We ran SG4 on α-quartz germania (#152) (+3% biaxial strain in the (0001) plane, other dimensions held) and found that its energy difference ΔE with respect to the unstrained lattice is 4.407 meV/atom and its average in-plane stress (tensile positive) is 2.034 GPa. We ran r2SCAN meta-GGA on Ir₂Cu₂Ni (#166) and found that its lowest zone-centre optic mode frequency (negative when imaginary) is 68.64 cm^-1. We ran r2SCAN meta-GGA on Au₂Cu₂SnSb (#107) and found that its E_f is -0.03 eV/atom. We ran r2SCAN meta-GGA on GaAlSe₃ (#155) (remark: without LO-TO splitting) and found that its ω_max(Γ) is 307 cm^-1. We ran PBEsol+SOC on SrAsH (#11) and found that its G_Hill is 22.29 GPa, its modulus of elasticity (Hill average) is 55.68 GPa, its Voigt-Reuss-Hill Poisson ratio ν_VRH is 0.249, its longitudinal sound speed in the polycrystalline material is 3.967 km s⁻¹ and its isotropic aggregate VS is 2.293 km s⁻¹. When MoNbAl₆ (#12) is calculated with PBEsol+SOC, the D(E) averaged from about 0.2 eV below to about 0.2 eV above EF is 0.283 states/eV per atom, the maximum local spin moment is 0.399 Bohr magnetons and the max. abs. orbital moment on a single atom is 0.000 Bohr magnetons. When LaPdSi (#109) (+2.25% uniaxial strain along [110]) is calculated with r2SCAN+SOC, the D(E) averaged from about 0.2 eV below to about 0.2 eV above EF is 0.588 states/eV per atom, the energy difference ΔE with respect to the unstrained lattice is 2.944 meV/atom and the applied uniaxial stress (σ > 0 for tension) is 1.903 GPa. When gray selenium (+1.5% uniaxial strain along [1-100]) is calculated with r2SCAN+rVV10 (remark: doubtful: it relaxed to a cell whose proportions differ from the given one's by over 8%), the calculated Eg (direct) is 1.255 eV. Measurements on unstrained Se (P3221) find a smallest direct gap of 1.95 eV (at an unstated temperature).